DFT results

Calculations on CsLaMgTe3 [Cmcm, no. 63] with r²SCAN yield a magnetic moment per atom of 0.00 μB per atom. Calculations on SrCuN [Pnma, no. 62] with r²SCAN yield an ε_elec from r2SCAN of 9.04. With HSE, we obtain for V2O5 [P4/n] an enthalpy of formation of -2.36 eV atom⁻¹. Experiment gives V2O5 (Pmmn) a formation enthalpy of -1551 kJ/mol (powder, 298 K, standard enthalpy quoted from the CRC Handbook). With HSE, we obtain for K15Ga15O28(NH2)F3 [P1] a theoretical band gap of 4.29 eV. With r²SCAN, we obtain for LiMgB3C3 [R-3c, no. 167] a cell volume per atom of 8.8 Å3/atom. With evGW0 from r2SCAN, we obtain for Sn6SiO8 [P6_3mc, no. 186] an Eg^dir (evGW₀) of 3.37 eV. Calculations on wolframite-type InNbO4 with r2SCANh yield an enthalpy of formation of -2.52 eV atom⁻¹. Calculations on ScHfRu2 [Fm-3m] with r²SCAN yield a magnetic moment per atom of 0.00 μB per atom. With HSE, we obtain for H-type La2Si2O7 [P-1] a theoretical minimum direct band gap of 6.80 eV, a volumetric mass density of 5.05 g cm⁻³ and an energy above the lowest-energy combination of other phases of 8 meV/atom. Experimentally, La2Si2O7 (type G (pseudo-orthorhombic, P21/n), P21/c) has a density of 4.61 g/cm³ (powder, 293 K, pycnometer). Calculations on Cs2SnF4 [I4/mmm] with r²SCAN yield a volumetric mass density of 4.59 g cm⁻³, an energy above the lowest-energy combination of other phases of 101 meV/atom and an atomization energy per atom of 3.82 eV atom⁻¹. Calculations on the (331) surface of Heusler Pd2MnAl [Fm-3m, no. 225] with r²SCAN yield a surface energy of 1.56 J/m². With r²SCAN, we obtain for SiB12C2 [Cm, no. 8] an enthalpy of formation of -0.11 eV atom⁻¹.